palladium platinum nickel boride PdPtNi4B2 [Amm2, #38], biaxial ε∥ = +0.8%, (001) plane by HSE06 (remark: doubtful: it relaxed to a cell whose proportions differ from the given one's by over 8%) => calculated E_gap 0.00 eV
Hf4Ga2GeC [P-3m1] by PBEsol => calculated E_gap 0.00 eV
iron platinum nickel silicide Fe2Pt5Ni2Si [P4/mmm, #123] by OFR2 => calculated E_gap 0.00 eV
titanium aluminum oxide Ti6Al2O [P-3m1, #164], external pressure of 6 GPa by LAK => calculated E_gap 0.00 eV
Ru2CoPt4Ag [P4/mmm] by HISS => calculated E_gap 0.00 eV
hexagonal delafossite CuYO2, biaxial ε∥ = -1.2%, (10-10) plane by HSE06 => calculated E_gap 3.89 eV [measured: unstrained CuYO2 (phase not stated): optical gap = 3.5 eV]
SbNO2F6 [Cmmm, #65] by HSE06+D3(BJ) => calculated E_gap 5.87 eV
Co3PdGeSi3 [R3, #146], external pressure of 20 GPa by rSCAN => calculated E_gap 0.00 eV
MgNaSbI6 [P312, #149] by LDA => calculated E_gap 2.25 eV
lead zinc sulfide Pb4ZnS5 [R-3m, #166] by HSE06 => calculated E_gap 0.64 eV
bismuthinite (Bi2S3) [Pnma, #62] by HSE06+D3(BJ) => calculated E_gap 2.03 eV [measured: band gap = 1.3 eV (direct)]
NiAs-type MoN, external pressure of 1.5 GPa by MS0 => calculated E_gap 0.00 eV [measured: MoN (P63mc) at ambient pressure: band gap = 0 eV (a metal, no gap)]